First-principles data

Calculations on a Sb(Te) center in zinc telluride (space group F-43m, cubic) (sublattice concentration 1/16) with GGA-PBEsol yield a lattice constant a of 6.050 Å, a mean distance from the doped site to its 4 nearest neighbours of 2.558 Å and a change in volume per atom of -0.329 %.

With PBE+D3(BJ), we obtain for a C(N) center in NSc3Se3 (space group P-62m, hexagonal) (doped with 25% carbon) a lattice constant a of 6.652 Å, a lattice constant c of 3.559 Å, a mean distance from the doped site to its 3 nearest neighbours of 2.025 Å and a change in volume per atom of -0.141 %.

With GGA-PBEsol, we obtain for PtNiAl2 (space group P21) a lattice constant a of 4.727 Å, a lattice constant b of 4.761 Å, a lattice constant c of 4.731 Å, a density of 9.600 g/cm³, a mean distance to the nearest neighbour of 2.456 Å and a β of the conventional cell of 90.46 °.

With GGA-PBE, we obtain for Mo substituting for Ti (next to 6 N) in Ti3CN2 (space group P-3m1) (8.33% Mo) a lattice constant a of 3.031 Å, a lattice constant c of 7.410 Å, a mean distance from the doped site to its 6 nearest neighbours of 2.174 Å and a change in volume per atom of 0.351 %.

With r2SCAN+D3(BJ), we obtain for Sb substituting for S (site 4 of 8) in TaWMo2S8 (space group P3m1) (4.17% Sb) a lattice constant a of 3.193 Å, a lattice constant c of 25.16 Å, a mean distance from the doped site to its 3 nearest neighbours of 2.921 Å and a change in volume per atom of 1.390 %.

With PBE+D3(BJ), we obtain for Ga6TeSe5 (space group Cm) a lattice constant a of 16.18 Å, a lattice constant b of 3.839 Å and a lattice constant c of 11.96 Å.

Calculations on lanthanum monosulphide (space group Immm, orthorhombic) with GGA-PBEsol yield a lattice constant a of 4.103 Å, a lattice constant b of 4.104 Å, a lattice constant c of 5.803 Å, a density of 5.811 g/cm³, a mean distance to the nearest neighbour of 2.902 Å and a mean distance from La to its 6 nearest neighbours of 2.902 Å. In experiments on LaS (Fm-3m), the density is 5.75 g/cm³ (293 K).

With GGA-PBEsol, we obtain for a P(Ge) center (site 7 of 7) in Ge7Sn (space group Cm, monoclinic) (sublattice concentration 1/28) a lattice constant a of 15.12 Å, a lattice constant b of 4.092 Å, a lattice constant c of 7.099 Å, a mean distance from the doped site to its 4 nearest neighbours of 2.460 Å and a change in volume per atom of -0.337 %.

With GGA-PBE, we obtain for AlB2-type tantalum diboride (+0.75% biaxial strain in the (0001) plane) a lattice constant a of 3.121 Å and a lattice constant c of 3.308 Å. Measurements on unstrained TaB2 (hexagonal, P6/mmm) find a = 3.078 Å.

With PBE+D3(BJ), we obtain for Ga3InSSe3 (space group P3m1, trigonal) a lattice constant a of 3.787 Å and a lattice constant c of 15.96 Å.

With GGA-PBE, we obtain for YNi2Si2 (space group I4/mmm) a lattice constant a of 3.970 Å and a lattice constant c of 9.552 Å. In the lab, it shows a = 3.955, c = 9.568 Å (powder, X-ray diffraction).

Calculations on a (001)-cut slab of NbSi6Ta2 (~13 Å thick ({0001} of the parent hexagonal lattice)) with GGA-PBEsol yield a lattice constant a of 4.765 Å, a lattice constant b of 8.256 Å, a mean distance to the nearest neighbour of 2.573 Å and a height between the outermost atoms of 11.10 Å.